DFT results

When GaIn2P3 (#8) is calculated with PBEsol, the ⟨d⟩ from the P site to its 4 NNs is 2.484 angstrom. When γ-titanium monohydride (#131) ((001) plane strained biaxially by +3%, remaining dimensions unchanged) is calculated with PW91, the DOS near EF (about ±0.2 eV) is 0.629 states/eV per atom, the mean Fermi speed is 2.361 10⁵ m/s, the strain energy is 15.60 meV atom⁻¹ and the half-trace of the in-plane stress tensor (compression negative) is 7.374 GPa. We ran WC on β-sodium thioantimonate ([111] axis strained uniaxially by -2%) and found that its calculated minimum direct band gap is 1.806 eV. When MoTa (#166) ((0001) in-plane biaxial strain of +1.5%) is calculated with rev-vdW-DF2 (remark: doubtful), the strain energy is 7.458 meV atom⁻¹. We ran optB88-vdW on C5Hf4V (#166) and found that its DOS near EF (about ±0.2 eV) is 0.281 states/eV per atom. When AsB3N2 (#187) (using the B3N2P cell parameters) is calculated with rev-vdW-DF2, the calculated VBM–CBM gap is 0.0 eV. We ran PBEsol+U on barium zinc oxysulfide (#63) ([100] axis strained uniaxially by -1%) and found that its volume per atom is 19 Å3/atom. Experiment gives unstrained BaZnOS (Cmcm) a volume of 19.47 Å³/atom (240 K, diffraction). When Ti3NbO8 (P2/m) is calculated with PBE, the formation enthalpy is -2.9 eV atom⁻¹. We ran PBE on C5HfN8 (#82) (remark: doubtful: it includes the strain energy of another functional's geometry) and found that its formation enthalpy is 0.2 eV atom⁻¹. We ran PBEsol on CdMg2ZnO4 (Amm2) (+1.2% biaxial strain in the (001) plane) and found that its strain energy is 1.940 meV atom⁻¹ and its half-trace of the in-plane stress tensor (compression negative) is 2.033 GPa. When ordered WS1.5Se0.5 (#25) is calculated with PBE+D3(BJ), the volume per atom is 18 Å3/atom. When Mg5ZnO6 (C2/m) is calculated with PBEsol, the d_min(Zn–first shell) is 2.132 angstrom and the first-shell Zn bond distance (max.) is 2.134 angstrom.